formula  symmetry  system  theory  atomic volume [Å³/atom]  lab value
Cu3AsSe4  P-43m  -  HSEsol  20.8  -
Pt2CuAl  Pmmm  -  r2SCAN  13.7  -
TaW3  Cmcm  -  EAM (force field)  16.3  -
Zr5In  P-62m  -  mBEEF  22.7  -
SrCaMgTeO6  Cm  -  MACE-MPA-0+D3(BJ) (machine-learned potential)  12.2  -
MoGeO2  R-3m  under uniaxial strain of -3% in the [11-20] direction  HSE12s  11.2  -
YPd2Al  P63/mmc  -  HSE06  18.8  -
Cu2GaScTe4  I-4  -  r2SCAN  28.9  -
Si3GeS4Se4  P1  -  r2SCAN  24.9  -
GeCl2 (germanium dichloride)  Pnma  -  HSE06+D3  31.5  -
BaO2 (barium peroxide)  Cmcm  -  SevenNet-l3i5 (machine-learned potential)  21.8  BaO2 (I4/mmm): volume 16.33 Å³/atom (diffraction)
Ti2Cr  Cmcm  -1.2% uniaxial strain along [010]  PBEsol  14.5  -
FrCsKLaI6  F-43m  -  PBEsol  52.1  -
ScB3N4  P-43m  -  LDA  7.5  -
SbNO  I212121  -  PET-OMat-S (machine-learned potential)  20.6  -
LiBeP  F-43m  -  r2SCAN  12.9  LiBeP (P4/nmm): volume 13.15 Å³/atom (diffraction)
In6GaAs3Sb4  Cm  at 2 GPa  PBEsol  29.7  -
KB3S5  P1  -  r2SCAN  20.9  -
CsKNaSb  P-3m1  -  HSE06  42.1  -
BaZnGa  P63/mmc  -  HSEsol  28.3  -
RuGa2  Fddd  at 4.5 GPa  revPBE0  13.8  -
Mg3Cd2ZnS6  P-4m2  -  PBEsol  22.6  -
SnSeTe  P-3m1  -1.5% biaxial strain parallel to (0001)  rVV10  29.1  -
Nb7Au  P4/mmm  -  HSE06  17.7  -